| crystal | space group | case | measured | method | remark | calculated band gap [eV] |
|---|---|---|---|---|---|---|
| La2RhSe | R-3m | (11-20) surface, 8.2 Å film | - | HSEsol+SOC | - | 0.00 |
| tetragonal ordered Ta0.5Nb2.5In | #139 | - | - | HISS | - | 0.00 |
| rhombohedral SnGe8C | #160 | - | - | r²SCAN+rVV10 | - | 0.00 |
| tetragonal FePt2Zn | #123 | - | - | WC | - | 0.00 |
| trigonal GeGaBiSe | #156 | - | - | HSE12s | - | 0.56 |
| Pt8Te | I4/mmm | (001) surface, 5.9 Å film | - | GGA-PBEsol | - | 0.00 |
| tetragonal La2FeAlO6 | #87 | (100) slab, 8.1 Å film | - | HSE | not the ground state | 3.28 |
| MgHgZn2Te2Se2 | C2 | - | - | evGW0@r²SCAN | - | 2.02 |
| ScZrInGa | P4mm | (110) surface, 8.7 Å film | - | HSE | - | 0.00 |
| orthorhombic GeS2 | #43 | (100) slab, 9.2 Å film | bulk GeS2 (phase not stated): band gap = 3.4 eV | N12-SX | - | 2.54 |
| monoclinic ordered Ga0.7Al0.3 | #12 | (110) slab, 11.5 Å film | - | HSE | - | 0.00 |
| tetragonal CaRu2C2 | #139 | (100) slab, 7.5 Å film | - | TM | - | 0.00 |
| YRuO3 | Pnma | - | band gap = 0.07 eV (temperature dependence of resistivity) | HSE | doubtful | 1.24 |
| tetragonal Na2CdSiSe4 | #121 | - | - | HSE | - | 2.76 |
| YAg2Al | Fm-3m | (110) surface, 7.1 Å film | - | HISS | - | 0.00 |
| orthorhombic NbFeGe | #62 | - | - | HSE12s | - | 0.00 |